DFT results

Task: estimate the r2SCAN result for Sc₅Ti₃N₈ (space group R3̄m, No. 166).
Answer: resistivity at 300 K of a square wire 8 nm wide in r2SCAN, with any correction for spin-orbit coupling 31.9 μΩ cm, Drude lifetime of the electrons at 300 K in r2SCAN, with any correction for spin-orbit coupling 11.2 fs, phonon-limited resistivity at 77 K by Ziman's formula in r2SCAN, with any correction for spin-orbit coupling 0.78 μΩ cm, plasma energy in r2SCAN, with any correction for spin-orbit coupling 5.25 eV, rise of the phonon-limited resistivity with temperature at 300 K in r2SCAN, with any correction for spin-orbit coupling 0.491 % per K and ratio of the highest to the lowest resistivity by direction in r2SCAN, with any correction for spin-orbit coupling 1.03

Q: What does HSE06 with spin-orbit coupling give for HgMo₃Se₆ (space group C2/m, No. 12)?
A: The calculated band gap is 1.37 eV.

Task: estimate the r2SCAN result for the (31-1) surface of Na3Ca4(N3)3F8 (space group C2/m).
Answer: surface energy 0.35 J/m²

Q: What does r2SCAN give for a (001)-oriented surface of SnP₂ (space group P4̄2₁m, No. 113)?
A: The ionization energy is 5.65 eV.

Task: estimate the r2SCAN+U with the gap of HSE06, with independent particles result for Ni₄TaNb₃Sb₄O₂₄ (space group P2, No. 3) (gap: HSE06, wavelength: 193, period: 100, width: 30, height: 170).
Answer: film's refractive index n at 193 nm 2.20 and film's extinction coefficient k at 193 nm 1.15

Task: estimate the r2SCAN result for Sc₃Hf₄N₈ (space group C2/m, No. 12).
Answer: phonon-limited resistivity at 300 K along the best direction in r2SCAN 21.00 μΩ cm

Q: What does Meep, on r2SCAN with the gap of G0W0 from r2SCAN give for InGaN2 (space group Pna21) (gap: G0W0, wavelength: 193, period: 100, width: 30, height: 150)?
A: The wire grid's extinction ratio at 193 nm is 37.0 dB and the wire grid's transmittance at 193 nm is 24 %.

Q: What does r2SCAN+D4 give for Ge₁₉S₂₂ (space group Amm2, No. 38)?
A: The formation energy is -0.29 eV per atom.

Q: What does r2SCAN give for the (20-1) surface of La3Cu3BiSb3 (space group C2)?
A: The surface energy is 0.99 J/m².

Task: estimate the HSE06 result for K₄ZnSeS₂ (space group P2₁, No. 4).
Answer: calculated band gap 2.82 eV

Q: What does G0W0 with spin-orbit coupling give for HgGe3Si4As2 (space group P-3m1)?
A: The calculated band gap is 0.76 eV.

Q: What does r2SCAN give for copper magnesium tin selenide (space group I4̄, No. 82)?
A: The lattice thermal conductivity in its best direction at 300 K by the Boltzmann equation in r2SCAN is 4.71 W/(m K).

Q: What does r2SCAN give for manganese tetraboride (space group P6₃/mmc, No. 194)?
A: The volume is 7.2 Å³ per atom.
In the lab, MnB4 (C2/m) shows a volume of 7.33 Å³/atom (diffraction).

Q: What does r2SCAN give for Na₄NbO₄ (space group I4/mmm, No. 139)?
A: The shear modulus is 64 GPa and the Young's modulus is 163 GPa.

Q: What does an optimally tuned hybrid (PBE-based) give for LuCuZn₂Te₄ (space group R3m, No. 160)?
A: The spread of the Wannier function that it's tuned on is 3.21 Å².

Task: estimate the r2SCAN result for a (001)-oriented surface of BaPd₅Sb₄ (space group C2/m, No. 12).
Answer: work function 3.25 eV